Computed values

When monoclinic calcium lead bismuth antimonide Ca3Pb6BiSb2 (#12) is calculated with HSE06, the mean atomic volume is 29.7 A^3/atom. We ran HSE06 on cubic CaTe (calcium monotelluride) (#221) and found that its mean atomic volume is 30.0 A^3/atom. Experiment gives CaTe (Fm-3m) a volume of 31.93 Å³/atom (diffraction). We ran HSE06 on tetragonal calcium ruthenium rhodium arsenide CaRuRhAs2 (#119) and found that its mean atomic volume is 17.7 A^3/atom. When tetragonal Fe-Pt-Ni compound FePt2Ni (#123) is calculated with WC, the mean atomic volume is 13.3 A^3/atom. When LaCeTiAlO6 (R3) is calculated with PBEsol, the mean atomic volume is 11.3 A^3/atom. When HfZrGe2O8 (Cm) is calculated with vdW-DF3-opt1, the mean atomic volume is 12.3 A^3/atom. We ran HSE06 on monoclinic Cd3HgSe2STe (#8) and found that its mean atomic volume is 29.7 A^3/atom. We ran PET-MAD-S 1.6 (machine-learned potential) on tetragonal ordered Mo2Si0.5Ge0.5 (#97) and found that its mean atomic volume is 14.8 A^3/atom. We ran WC on cubic Zr-Ta-V compound ZrTaV4 (#216) and found that its mean atomic volume is 15.4 A^3/atom. When TiWC (I41md) is calculated with r2SCAN-L, the mean atomic volume is 12.6 A^3/atom. We ran rVV10 on Sb4Se4I3Cl (Cm) and found that its mean atomic volume is 32.7 A^3/atom. We ran r2SCAN on In2Ga2AlAs5 (I-4m2) and found that its mean atomic volume is 24.9 A^3/atom. We ran r2SCAN+SOC on trigonal Ti-Ta-W-Ru compound TiTaWRu3 (#156) and found that its mean atomic volume is 15.0 A^3/atom. We ran PBEsol on tetragonal cadmium platinum phosphide CdPt5P (#123) and found that its mean atomic volume is 15.4 A^3/atom. We ran rVV10 on FeGeO3 (Pmma) (remark: doubtful: two programs disagree under rVV10) and found that its mean atomic volume is 12.0 A^3/atom. Experiment gives FeGeO3 (C2/c) a volume of 11.36 Å³/atom (diffraction). We ran OFR2 on tetragonal Nb-Rh-Al compound NbRh2Al3 (#123) and found that its mean atomic volume is 14.2 A^3/atom.